DFT results

Within DFT-r2SCAN, Ga3Au (Amm2, orthorhombic) (shear strain of +4.5% between the [010] and [100] directions) is found to have a calculated band gap Eg of 0.0 eV. Within PET-OMAD-S (machine-learned potential), AlBN2 (P3m1, trigonal) (remark: without LO-TO splitting) is found to have a highest-frequency Γ mode without LO–TO splitting of 1141 cm⁻¹. Within DFT-PBE, ordered W0.25Mo0.75N (P-3m1, trigonal) is found to have an E_f of -0.3 eV atom⁻¹. Within DFT-PBEsol, NbScO4 (Cmmm, orthorhombic) (remark: without LO-TO splitting) is found to have a highest-frequency Γ mode without LO–TO splitting of 795 cm⁻¹. spinel Co2NiS4 (uniaxial strain ε = +1.6% along [110]) was studied in DFT-PBEsol, where its calculated band gap Eg equals 0.0 eV. Experimentally, unstrained Co2NiS4 (spinel, Fd-3m) has a band gap of 0 eV (metallic, no gap). Within DFT-PBE, a 2D slab of MoW2Te2SSe3 (biaxially strained in plane by -0.75%) (remark: doubtful) is found to have an electron band mass of 0.61 m0. Within DFT-PBE, NiC3Sb4 (I-42m) (at 4 GPa) is found to have a calculated band gap Eg of 0.0 eV. Ta3Ti2C5 (C2/m) was studied in DFT-PBEsol, where its density of states within about 0.2 eV of the Fermi energy equals 0.309 states/eV per atom. Within WC, MnBeN2 (P6_3/mmc, hexagonal) is found to have a density of states within about 0.2 eV of the Fermi energy of 0.362 states/eV per atom, a spin polarisation in the vicinity of the Fermi level of 97.78 % and a largest atomic spin magnetic moment of 1.045 μ_B. Within PBE+D4, LiF (F-43m, cubic) (under 6 GPa pressure) is found to have an average volume per atom of 9 Å³/atom. In experiments on LiF (Fm-3m) at ambient pressure, the volume is 8.17 Å³/atom (diffraction). Mo2S3Se (P3m1) (+1.5% uniaxial strain along [1-100]) was studied in rev-vdW-DF2, where its energy relative to the unstrained structure equals 2.467 meV/atom and its uniaxial stress σ (positive in tension) equals 2.792 GPa. Within DFT-PBEsol, La2ScAlO6 (P-6m2) is found to have a calculated minimum vertical band gap of 3.366 eV.